Simulation summary

LuRhPtAu (space group Pmmm) by PET-MAD-S 1.6 (machine-learned potential) -> volume 16.8 Å³ per atom
orthorhombic CrIr5 (space group Cmmm) by HSEsol -> net moment 0.18 μB per atom
BaCoSO (space group P21/m) by HSE06 -> calculated band gap 3.19 eV [experimental value: BaCoSO (Cmcm): band gap 1.3 eV (single crystal, 295 K, optical conductivity from reflectance)]
tetragonal CuAgCdSnS4 (space group I-4) by r2SCAN -> hole mass (harmonic mean over directions) 0.239 m_e, highest zone-centre vibration of the computed cell 335.2 cm⁻¹, energy of mixing from Cu2CdSnS4 and Ag2CdSnS4 in the I-42m structure -1.461 meV/atom
rhombohedral BaRhAu2 (space group R-3m) by MACE-MPA-0 (machine-learned potential) -> bulk modulus 55 GPa
monoclinic In3TeS2 (space group C2/m) by r2SCAN+rVV10 -> hole mass (harmonic mean over directions) 0.285 m_e, energy of mixing from InTe and InS in the R-3m structure 12.86 meV/atom
monoclinic Sr2HgO2Cl2 (space group C2/m) by MACE-MPA-0+D3(BJ) (machine-learned potential) (remark: doubtful: it relaxed to a cell whose proportions differ from the given one's by over 8%) -> volume 22.7 Å³ per atom
Ga2Sc2AlN5 (space group R3m) by r2SCAN (remark: without LO-TO splitting) -> top optical phonon 735 cm⁻¹
hexagonal Nb2AgC (space group P6_3/mmc) by HSE06 -> density of states within about 0.2 eV of the Fermi level 0.394 states/eV per atom, shear modulus (Hill average) 59.38 GPa, Young's modulus (Hill average) 158.3 GPa, elastic constant C11 303.8 GPa, elastic constant C12 106.4 GPa, elastic constant C13 93.19 GPa
rhombohedral CaMg3C4N8 (space group R-3m) by r2SCAN -> calculated band gap 4.16 eV
orthorhombic Ca4NBiTe (space group Cmcm) by PBEsol (remark: without LO-TO splitting) -> top optical phonon 444 cm⁻¹
trigonal Mg3Pb3Se5Te (space group P3m1) by PBEsol -> hole mass (harmonic mean over directions) 0.855 m_e
monoclinic MgCdHg2Te4 (space group Pm) by PET-MAD-S 1.6 (machine-learned potential) -> energy of formation -0.52 eV per atom
NaCl-type sodium bromide by PBEsol -> volume 26.1 Å³ per atom [experimental value: volume 26.64 Å³/atom (diffraction)]
InBPAs (space group Pmm2) by LDA -> volume 18.2 Å³ per atom
monoclinic InPS3 (space group C2/m) by PET-OMAD-S+D3(BJ) (machine-learned potential) (remark: without LO-TO splitting) -> top optical phonon 424 cm⁻¹
cubic FeNi2Ge (space group Fm-3m) by HSEsol -> bulk modulus 204 GPa
Rb2PtSe2 (space group Immm) by PBEsol -> lowest optical phonon at the zone centre (negative if imaginary) 53.84 cm⁻¹
tetragonal Cd4S3Se (space group I4/mmm) by LAK -> energy of formation -0.77 eV per atom
zinc-blende ZnTe, +3% shear, axes [001] and [110] by PBEsol (remark: doubtful) -> mean electronic relative permittivity 9.121, long-wavelength refractive index (mean over directions) 3.020 [experimental value: unstrained ZnTe (cubic, F-43m): refractive index 2.684 (at 10000 nm); unstrained ZnTe (zincblende, F-43m): electronic permittivity 7.3]
rhombohedral PbSnSSe (space group R3m), +1.6% strain along the [1-100] axis, no transverse cell relaxation by CHGNet 0.3.0 (machine-learned potential) (remark: doubtful: the cells may differ in a second way, such as a distortion that only some of them made, so their differences needn't come from the stated change; without LO-TO splitting) -> top optical phonon 170 cm⁻¹
LaSnN2I (space group P21/m), at 2 GPa by PBEsol -> volume 22.4 Å³ per atom
cubic Mo3Pb (space group Pm-3n) by PET-OMAD-S (machine-learned potential) -> shear modulus (Hill average) 94.10 GPa, Young's modulus (Hill average) 246.7 GPa, elastic constant C11 399.9 GPa, elastic constant C12 126.1 GPa, elastic constant C44 72.92 GPa, Poisson's ratio (Hill average) 0.311
trigonal ZrSSe (space group P3m1), biaxially strained by +3% in the (0001) plane, cell otherwise fixed by LDA -> calculated smallest direct gap 0.994 eV